Simulation summary

formula & symmetry & functional & mean atomic volume of the structure optimised with a machine-learned potential and not with DFT [Å3/atom] & MLIP formation energy (MLIP-relaxed structure, no DFT relaxation) [eV per atom] & MLP-predicted formation energy with respect to competing phases for a structure relaxed by the MLP only, without DFT [meV per atom] & expt. \\
\hline
Mn₃O₈H₄ & P-1 & a learned potential, on a structure that the potential relaxed and DFT didn't & 7.68 & -1.468 & 79 & - \\
In₂SiTe₅ & P-1 & a learned potential, on a structure that the potential relaxed and DFT didn't & 34.15 & -0.237 & 70 & - \\
Ga₃CuO₅ & P2₁ & a learned potential, on a structure that the potential relaxed and DFT didn't & 10.73 & -1.953 & 49 & - \\
AlBiTe₃ & Cm & a learned potential, on a structure that the potential relaxed and DFT didn't & 33.54 & -0.314 & 67 & - \\
Ca3P2 & R-3c & a learned potential, on a structure that the potential relaxed and DFT didn't & 28.71 & -1.226 & 40 & Ca3P2 (phase not stated): formation enthalpy -120.5 kcal/mol \\
Be₈Ni₄Sc & I4/mmm & a learned potential, on a structure that the potential relaxed and DFT didn't & 9.57 & -0.327 & 46 & - \\
BeBaF₄ & P4/nmm & a learned potential, on a structure that the potential relaxed and DFT didn't & 13.38 & -3.868 & 112 & BeBaF4 (Pnma): volume 13.86 Å³/atom (diffraction) \\
CoK₂P & P-6m2 & a learned potential, on a structure that the potential relaxed and DFT didn't & 29.49 & -0.147 & 220 & - \\